AgVO3 (space group R-3c) by vdW-DF3-opt1 → density of states within about 0.2 eV of the Fermi energy 0.440 states/eV per atom
wurtzite CdS (space group P63mc) by PET-MAD-S 1.6+D3(BJ) (machine-learned potential) → volume 25.0 Å³ per atom [experiment: volume = 25.12 Å³/atom (diffraction)]
RbPN₂ (space group I4/mcm, No. 140) by PET-OMat-S+D3(BJ) (machine-learned potential) → elastic stiffness constant C44 14.02 GPa, highest Γ-point phonon frequency of the simulation cell 1374 1/cm, energy of mixing ΔE_mix (reference states: RbN₃ and RbP₃, both in space group I4/mcm) 163.9 meV per atom, Voigt-Reuss-Hill Poisson ratio ν_VRH 0.289, polycrystalline longitudinal elastic wave velocity vl 3.280 km/s, polycrystalline shear wave velocity 1.787 km/s
intermetallic Fe₂Ni₃Au (space group P4/mmm, No. 123) by DFT-PBEsol → volume 11.9 Å³ per atom
Na₂RuO₂Cl₄ (space group I4/mmm, No. 139) by r2SCAN+D3(BJ) (remark: without LO-TO splitting) → ω_max(Γ) 903 1/cm
NaFeI₄ (sodium iron iodide) (space group I4̄, No. 82) by MACE-MPA-0 (machine-learned potential) (remark: not the ground state; doubtful: it relaxed to a cell whose proportions differ from the given one's by over 8%) → G_VRH 2.83 GPa, E_Hill 7.22 GPa, elastic stiffness constant C11 7.69 GPa, elastic stiffness constant C12 3.14 GPa, elastic stiffness constant C13 4.46 GPa, elastic stiffness constant C33 9.97 GPa
intermetallic LaIrGa₃ (space group I4mm, No. 107), in the LaNiGa₃ lattice by SCAN → density of states within about 0.2 eV of the Fermi energy 0.512 states/eV per atom
TiS2 (space group P63mc), +0.8% biaxial strain in the (0001) plane by HSE06+D3(BJ) → calculated direct gap Eg,dir 1.098 eV, E_strained − E_unstrained 1.661 meV per atom, average in-plane stress (σxx + σyy)/2 (tensile > 0) 1.623 GPa
AlBN₂ (space group Pmc2₁, No. 26), pressure: 6 GPa by M05 → calculated direct gap Eg,dir 7.188 eV
MgGa₂S₂Te₂ (space group C2, No. 5) by BEEF-vdW → volume 28.2 Å³ per atom
Cs₃RbCu₂P₂ (cesium rubidium copper phosphide) (space group Pm, No. 6) by DFT-PBEsol (remark: doubtful) → εs 13.9
IrPt (space group R-3m) by DFT-PBEsol → density of states within about 0.2 eV of the Fermi energy 1.232 states/eV per atom, mean Fermi velocity ⟨vF⟩ 4.664 10⁵ m/s